Computed values

When hexagonal WMo$_{3}$S$_{8}$ (#187) is calculated with PBE+D3(BJ), the B$_{0}$ is 63 GPa.

We ran DFT (LDA) on rhombohedral GeSe (#160) and found that its E$_{f}$ is -0.25 eV atom⁻¹. Experiment gives GeSe (Pnma) a formation enthalpy of -50.3 kJ/mol, or -0.26066 eV/atom (298.15 K).

When a freestanding sheet of monoclinic HfZrSe$_{3}$Te (#6) (2 layers thick) is calculated with DFT (LDA), the vacuum work function is 5.24 eV.

We ran rVV10 on WMoTe4 (Pmn21) and found that its D(E) averaged from about 0.4 eV below to about 0.4 eV above E$_{F}$ is 0.334 states/eV per atom.

We ran DFT (PBEsol) on the tetragonal FeCu$_{4}$Al$_{5}$(101) surface (#123) (thickness t = 11.5 Å) (remark: doubtful) and found that its mean NN distance is 2.480 angstrom, its height difference between the highest and lowest nuclei in the film is 10.59 angstrom and its smallest interatomic separation is 2.369 angstrom.

When the (001) surface of Th2S3-type Ti2O3 (Pnma) (8.1 Å film) is calculated with DFT (LDA) (remark: doubtful: it includes the strain energy of another functional's geometry), the specific surface energy is 2.42 J/m2.

We ran PET-MAD-S 1.6 (machine-learned potential) on cubic In$_{3}$W (#225) and found that its E$_{f}$ is 0.87 eV atom⁻¹.

We ran r2SCAN+rVV10 on a sheet of Mo2SSe3 (Cm) (2 layers) (remark: doubtful) and found that its conduction band minimum below the vacuum level is 3.86 eV.

We ran DFT (PBEsol) on orthorhombic PdSeS (#19) and found that its lattice parameter a is 5.619 angstrom, its lattice parameter b is 5.719 angstrom and its unit-cell parameter c is 7.411 angstrom.

We ran DFT (PBEsol) on tetragonal HgBa$_{2}$CuO$_{4}$ (#123) and found that its computed band gap E$_{g}$ is 0.00 eV.

We ran DFT (r2SCAN) on the CrB-type CaSi(001) surface (thickness t = 5.8 Å) (remark: doubtful: it includes the strain energy of another functional's geometry) and found that its specific surface energy is 0.97 J/m2.

When orthorhombic Zr$_{2}$TaRuO$_{8}$ (#44) is calculated with SevenNet-0 (machine-learned potential), the Θ$_{D}$ (elastic) is 442.4 K.

We ran MACE-MPA-0 (machine-learned potential) on Sn substituting for In in InS (Pnnm) (1 in 16) and found that its substitutional energy is 0.31 eV.

When a freestanding sheet of SnBiSbTe$_{4}$ is calculated with DFT (PBEsol), the IP is 5.16 eV.

When a freestanding sheet of W$_{3}$S$_{5}$Te is calculated with HSE06@PBE (remark: doubtful), the IP is 5.24 eV.

We ran DFT (r2SCAN) on orthorhombic TiNbB$_{2}$ (#38) and found that its lattice parameter a is 3.094 angstrom, its lattice parameter b is 3.288 angstrom and its unit-cell parameter c is 8.646 angstrom.

When Ca2MgNi3H9 (P-3m1) is calculated with DFT (LDA), the D(E) averaged from about 0.4 eV below to about 0.4 eV above E$_{F}$ is 0.144 states/eV per atom.

When ordered Hg0.5Zn0.5Se0.25S0.25Te0.5 (Pm, No. 6) is calculated with DFT (PBE), the mixing energy relative to HgZnSTe and HgZnSeTe in the R3m structure is 0.462 meV/atom.

We ran DFT (PBEsol) on the orthorhombic MgCdZn$_{2}$O$_{4}$(010) surface (#38) (thickness t = 7.9 Å) and found that its conduction band minimum below the vacuum level is 5.54 eV.

When orthorhombic FeB (#62) is calculated with DFT (PBEsol), the D(E) averaged from about 0.2 eV below to about 0.2 eV above E$_{F}$ is 0.793 states/eV per atom, the spin polarization near the Fermi level is -77.56 % and the maximum atom-resolved spin moment is 1.161 Bohr magnetons. Experiment gives it an ordered moment of 1.1 μB (for Fe, 4 K, magnetisation).

We ran DFT (PBEsol) on a neutral native Sn interstitial in rhombohedral Mg$_{2}$SnGeO$_{6}$ (#146) (40 atoms/cell) and found that its maximum atomic displacement in the host lattice is 0.739 angstrom.

We ran DFT (PBEsol) on the tetragonal PbSnSe$_{2}$(100) surface (#129) (thickness t = 8.7 Å) and found that its conduction band minimum below the vacuum level is 3.57 eV.

When monoclinic HfO$_{2}$ is calculated with DFT (PBE), the smallest interatomic separation is 2.054 angstrom.

When monoclinic ZnCdSn$_{2}$O$_{6}$ (#8) is calculated with DFT (PBEsol), the computed band gap E$_{g}$ is 0.80 eV.

We ran DFT (PBEsol) on β-Ag2Te (P21/c) and found that its D(E) averaged from about 0.4 eV below to about 0.4 eV above E$_{F}$ is 0.140 states/eV per atom.

When WMo3C4 (P63/mmc) is calculated with DFT (PBE), the D(E) averaged from about 0.4 eV below to about 0.4 eV above E$_{F}$ is 0.347 states/eV per atom.

When Si incorporated on the Ga sublattice in tetragonal Cu$_{2}$InGaSe$_{4}$ (#82) (site fraction 1/4) is calculated with DFT (PBEsol) (remark: doubtful: it includes the strain energy of another functional's geometry), the substitutional energy is 1.65 eV.

When Sb substituting for Sn in CdSnTe3 (R3m) (25% Sb) is calculated with DFT (r2SCAN), the lattice parameter a is 4.352 angstrom, the unit-cell parameter c is 28.01 angstrom, the mean dopant–neighbour distance over the 6 closest atoms is 3.089 angstrom and the volume change per atom is 0.070 %.

When the cubic TiPdSi(110) surface (#216) (thickness t = 6.2 Å) is calculated with PET-OMat-S (machine-learned potential), the specific surface energy is 1.89 J/m2.

When monoclinic SnGeSi$_{6}$C$_{8}$ (#8) is calculated with DFT (PBE), the mixing energy relative to SnSi$_{3}$C$_{4}$ and GeSi$_{3}$C$_{4}$ in the R3m structure is 1.263 meV/atom and the hole effective mass (harmonic mean over directions) is 0.546 m₀.

We ran LDA+U on a freestanding sheet of orthorhombic FeOCl (#59) (2 layers thick) (remark: doubtful) and found that its IP is 7.02 eV.

We ran DFT (PBE) on rhombohedral BaSrF$_{4}$ (#166) and found that its lattice parameter a is 4.300 angstrom and its unit-cell parameter c is 20.99 angstrom.